DFT results

PBEsol predicts that TaSrH7 in P2_1/m, No. 11 (at 3 GPa) (remark: doubtful: two programs disagree under PBEsol) has a conduction-band effective mass of 1.74 m_e. HLE17 predicts that CrAlF6 in Fm-3m has a max. atomic spin moment m_s of 2.907 Bohr magnetons. HSE06 gives TaYN2O in C2/m, No. 12 a theoretical band-gap energy of 1.67 eV. As measured, TaYN2O (alloy, Pnma) has a band gap of 2.1 eV (diffuse reflectance). r2SCAN gives GaCr2C MAX phase (+1% uniaxial strain along [0001]) a cell volume per atom of 11.0 Å^3/atom.